Calculated properties

Crystal & Symmetry & Functional & Mean atomic volume [Å³ per atom] & experimental value \\
\hline
SrCu$_{2}$O$_{2}$ & I4$_{1}$/amd & r2SCAN & 15 & - \\
Ca3UAs4 & I4/mmm & r²SCAN+rVV10 & 25 & - \\
WO3 & P6mm & r²SCAN+U & 15 & WO3 (P21/c): volume 13.24 Å³/atom (diffraction) \\
NaAl2 & Imma & r2SCAN & 22 & - \\
CuIrO$_{2}$ & R$\bar{3}$m & r2SCAN & 12 & - \\
fluorite-type magnesium fluoride & - & HSE06 & 10 & MgF2 (P42/mnm): volume 10.73 Å³/atom (diffraction) \\
LiBBr$_{4}$ & Cmcm & rev-vdW-DF2 & 25 & - \\
defect chalcopyrite zinc gallium selenide & - & r2SCAN & 24 & - \\